First-principles data

Calculations on wurtzite indium(III) antimonide (space group #186) with revPBE yield a volume of 38 Å³/atom. Experiment gives InSb (F-43m) a volume of 33.98 Å³/atom (diffraction).
With PET-OMat-S (machine-learned potential), we obtain for TaMnRuAl (space group F-43m) a volume of 14 Å³/atom.
With PET-OMat-S (machine-learned potential), we obtain for Ta2VC3 (space group P-6) a volume of 11 Å³/atom.
With PET-OMAD-S (machine-learned potential), we obtain for tetragonal KMgAs (space group #129) ((100) in-plane biaxial strain of +1.5%) a volume of 27 Å³/atom.
With PBE, we obtain for tetragonal Tl2CdGeTe4 (space group #121) a volume of 34 Å³/atom. Experimentally, it has a volume of 31.08 Å³/atom (175 K, diffraction).
Calculations on hexagonal bismuth telluride chloride (space group #186) ((0001) in-plane biaxial strain of +1.6%) with PBE+D3(BJ) yield a volume of 33 Å³/atom.
Calculations on tetragonal Sr2ZrNbO6 (space group #123) (initial symmetry P4mm) with PBEsol yield a volume of 14 Å³/atom.
With PET-OMat-S (machine-learned potential), we obtain for cubic TiMoRe2 (space group #225) ((110) in-plane biaxial strain of -1%) a volume of 15 Å³/atom.
Calculations on orthorhombic Na3CuO2 (space group #72) ((001) in-plane biaxial strain of -2.4%) with PET-OMat-S (machine-learned potential) yield a volume of 14 Å³/atom.
Calculations on Ga7P3Sb4 (space group R3m) with PET-OMat-S (machine-learned potential) yield a volume of 26 Å³/atom.
Calculations on tetragonal FeCo2NiSi8 (space group #123) (4 GPa) with GFN1-xTB (tight binding) yield a volume of 14 Å³/atom.
Calculations on monoclinic ordered RuCl1.5Br1.5 (space group #6) with PBE+D3(BJ) yield a volume of 24 Å³/atom.